Simulation summary

We ran r2SCAN on HfNiP (space group Pnma, orthorhombic) and found that its formation energy is -1.1 eV/atom.
We ran r2SCAN+rVV10 on monoclinic TaTe$_2$ (space group C2/m, monoclinic) and found that its formation energy is -0.4 eV/atom.
We ran r2SCAN on pyrochlore Eu$_2$Sn$_2$O$_7$ and found that its formation energy is -2.6 eV/atom. Measurements on it find a formation enthalpy of -2889 kJ/mol (drop solution calorimetry with the oxides' enthalpies).
We ran r2SCAN on GdB3O6 (space group C2/c) and found that its formation energy is -2.9 eV/atom.